| formula | space group | case | method | result | expt. |
|---|---|---|---|---|---|
| Ca5Mg4In | R-3m | - | r²SCAN | calculated band gap 0.0 eV | - |
| Cs3TlTeS | Pmn21 | - | optB86b-vdW | formation energy -0.9 eV per atom | - |
| LiInSe2 | P-3m1 | - | HSEsol | net magnetic moment 0.0 μB per atom | - |
| KCr4O8 | I4/m | - | r2SCAN+rVV10 | bulk modulus 164 GPa | - |
| CdPu<sub>2</sub>Ru | P4/mmm | - | PBE | volume 23 Å³ per atom | - |
| Ra2ScNbO6 | Cmm2 | - | r²SCAN | net magnetic moment 0.0 μB per atom | - |
| RhO(OH) | Pmn21 | - | r2SCAN+D4 | volume 8 Å³ per atom | - |
| Mn2Ni4SnSb | R-3m | - | r²SCAN | density 8.89 g/cm³; energy above competing phases 72 meV/atom; cohesive energy 4.08 eV/atom; states at Fermi level 0.48 per eV per atom | - |
| CrAs2O7 | P-1 | - | r2SCAN+U | calculated band gap 0.9 eV | - |
| SmAgB4O8 | P21212 | - | r²SCAN | density 4.46 g/cm³; energy above competing phases 62 meV/atom | - |
| CsDyZnSe3 | Cmcm | - | r2SCAN+rVV10 | volume 29 Å³ per atom | volume 29.59 Å³/atom (153 K, diffraction) |
| Mg<sub>3</sub>NNi | Pm-3m | - | r²SCAN | density 3.37 g/cm³; cohesive energy 3.16 eV/atom; states at Fermi level 0.399 per eV per atom | - |
| PbF4 | I4/mmm | - | PBE | volume 17 Å³ per atom | volume 14.48 Å³/atom (diffraction) |
| RbMoRe2As3 | Pm | - | HSE06 | calculated band gap 0.6 eV | - |
| F<sub>6</sub>Si<sub>2</sub>Te | Pnn2 | - | the learned potential PET-MAD, at its own relaxed structure and not DFT's | volume, as a learned potential alone relaxes it 20.08 Å³ per atom; formation energy, as a learned potential alone relaxes it -2.777 eV per atom; energy above rivals, as a learned potential alone relaxes it 53 meV per atom | - |
| Cs2CaCl4 | I4/mmm | - | G₀W₀@r2SCAN | calculated excess of the least direct gap over the band gap by G0W0, before the exciton 0.10 eV | - |
| Cr<sub>2</sub>F<sub>5</sub> | Cmmm | - | r2SCAN+U | volume 35 Å³ per atom | Cr2F5 (C2/c): volume 12.85 Å³/atom (diffraction) |
| BaMg3Te4 | I-42m | start: r²SCAN | G₀W₀@r2SCAN | least direct gap by G0W0 from r2SCAN 2.61 eV; excess of the least direct gap over the band gap by G0W0 from r2SCAN 0.02 eV | - |
| GdRh3PdPb | R3m | - | r²SCAN | density 11.86 g/cm³; energy above competing phases 193 meV/atom; cohesive energy 4.84 eV/atom; states at Fermi level 0.94 per eV per atom | - |
| As<sub>2</sub>Li<sub>4</sub>Sr | R-3m | - | HSE06 | calculated band gap 1.5 eV | - |
| AlF<sub>6</sub>LiMn | R3 | - | PBE | largest atomic moment 4.15 μB; magnetisation 0.00 T; lead of parallel spins over the best other order -25 meV per magnetic atom | - |
| Cs<sub>3</sub>Se<sub>4</sub>Ta | I-43m | NSP calculation | r²SCAN | calculated band gap 2.6 eV | - |
| CeCuRe<sub>2</sub>Si<sub>2</sub> | Cmcm | - | PBE | volume 17 Å³ per atom | - |
| Pt<sub>2</sub>Sb | I4/mmm | - | r²SCAN | density 14.62 g/cm³; cohesive energy 4.95 eV/atom; states at Fermi level 0.29 per eV per atom | - |